First-principles data

Within PBEsol, aluminum nitride (space group P6₃/mmc) (initialized in the NiAs-type phase) is found to have a theoretical Eg^dir of 5.083 eV. Experimentally, AlN (F-43m) has a smallest direct gap of 5.93 eV (film, spectroscopic ellipsometry).
Within HSE06@PBE, a sheet of MoW3S2Se6 (+3% biaxial strain in its plane) is found to have a theoretical Eg^dir of 1.690 eV.
Within HSE06@PBE, Ga₆P₅As (space group P-4m2) is found to have a theoretical Eg^dir of 2.165 eV.
zinc blende gallium nitride (ε_[001] = +1.6%, uniaxial) was studied in HSE06, where its theoretical Eg^dir equals 2.716 eV. When unstrained GaN (zincblende, F-43m) is measured, the band gap is 3.3 eV (low temperature).
Within TPSS, ScPb₂NbO₆ (space group Pmm2) (ε_[010] = +1.6%, uniaxial) is found to have a theoretical Eg^dir of 2.472 eV. In experiments on unstrained ScPb2NbO6 (alloy, Pm-3m), the band gap is 3.2 eV (optical absorption edge).
An atomically thin sheet of titanium disulfide was studied in HSEsol, where its theoretical Eg^dir equals 1.033 eV.
Within r2SCAN, CaMgFeH₆ (space group F-43m) (+1.5% (110) biaxial strain) is found to have a theoretical Eg^dir of 2.144 eV.
Within PBE0, PbBi₂TiO₆ (space group R3) (-1% (0001) biaxial strain) (remark: doubtful: the k-points may have missed a band edge, or a crossing of bands) is found to have a theoretical Eg^dir of 4.138 eV.
ordered HfS₀.₅Se₁.₅ (space group P-3m1) (+2% (0001) biaxial strain) was studied in HSE06@PBE, where its theoretical Eg^dir equals 2.220 eV. Experimentally, unstrained HfS0.5Se1.5 (alloy, P-3m1) has a band gap of 1.35 eV (300 K, optical absorption edge).
Within HSE06, AlGa₂N₃ (space group Imm2) is found to have a theoretical Eg^dir of 3.755 eV. Experiment gives AlGa2N3 (alloy, P63mc) a band gap of 4.09 eV (film, photoluminescence peak).
Ba2ZrHfO6 (space group P4/mmm) (on the lattice of Ba2ZrTiO6) was studied in PBE, where its theoretical Eg^dir equals 3.568 eV.
Within HSE06@PBE, an atomically thin sheet of BiSbSe₂Te (+3% in-plane biaxial strain) is found to have a theoretical Eg^dir of 1.516 eV.